Simulation summary

- C₄Si₃Ti in P3m1: DFT (PBEsol) theoretical band gap 0.97 eV
- zinc-blende ZnTe, biaxially strained by +1.5% in the (001) plane, cell otherwise fixed: DFT (PBE) theoretical band gap 0.89 eV; vs measured: unstrained ZnTe (cubic, F-43m): band gap 2.26 eV (300 K)
- ordered Hf₀.₅Zr₀.₂₅Ti₀.₂₅O₂ in C222: HSE06 hybrid DFT theoretical band gap 4.62 eV
- B₂C₂CuLi in P3̄m1: r2SCAN meta-GGA theoretical band gap 0.98 eV
- Mn₆N₂PtRu in P4/mmm: revTPSS (remark: doubtful) theoretical band gap 0.00 eV
- Zn4SSe3 in Pm: PBE0@PBE theoretical band gap 3.28 eV
- LaAlO3 in Imma: PBE0@PBE theoretical band gap 6.30 eV; vs measured: LaAlO3 (perovskite, R-3c): band gap 5.6 eV
- O₄RuTa in P2₁/c: DFT-LDA theoretical band gap 0.00 eV
- WCrO6 in P4mm, on the lattice of WMoO6: HSE06 hybrid DFT (remark: doubtful: the gap is so narrow that the bands may be crossed or inverted) theoretical band gap 0.05 eV
- ordered Ge₀.₅Si₂.₅N₄ in R3̄m: PBE0@PBE theoretical band gap 4.33 eV
- ordered WS₀.₂₅Se₁.₇₅ in Cm, -1.5% strain applied along the [100] axis: r2SCAN+rVV10 theoretical band gap 1.02 eV
- AlPNAs in P-6m2, on the lattice of AlBNAs: vdW-DF-cx theoretical band gap 0.00 eV
- ordered In₀.₅Ga₀.₅AlO₃ in R3: HSE06@PBE theoretical band gap 4.61 eV
- ordered CdS₀.₅Se₀.₅, isolated sheet: DFT (PBEsol) theoretical band gap 0.21 eV
- BiPSe₄ in Cmcm: r2SCAN meta-GGA theoretical band gap 0.60 eV
- BiBr₂CrS₂ in Pmm2, +3.6% [010] uniaxial strain, lateral dimensions fixed: rev-vdW-DF2 theoretical band gap 0.00 eV
- Cd₂O₆SnTi in R3: DFT-LDA theoretical band gap 2.09 eV
- Al₃CuNiRu₃ in Amm2, biaxially strained by +1% in the (001) plane, cell otherwise fixed: r2SCAN meta-GGA theoretical band gap 0.00 eV
- zirconium diselenide in P3̄m1, -1.5% strain applied along the [112̄0] axis: HSE06 hybrid DFT (remark: doubtful: the step to a band edge, which was taken from another method's bands, may not hold here) theoretical band gap 0.53 eV; vs measured: unstrained ZrSe2 (1T, P-3m1): band gap 1.2 eV
- Cr₂MgTe₄ in Fd3̄m, pressurized to 5 GPa: WC theoretical band gap 0.16 eV
- WGe in P-6m2: DFT (PBEsol) theoretical band gap 0.00 eV
- ordered Ga₁.₅Al₀.₅O₃ in Cm: PBE0@PBE theoretical band gap 4.93 eV; vs measured: Ga1.5Al0.5O3 (alloy, monoclinic beta, C2/m): band gap 5.15 eV (film, XPS energy loss onset)
- BGaP₂ in P4̄m2: HSE06@PBE theoretical band gap 1.06 eV
- MoNbSe₂Te₂ in P6̄m2: vdW-DF-cx theoretical band gap 0.00 eV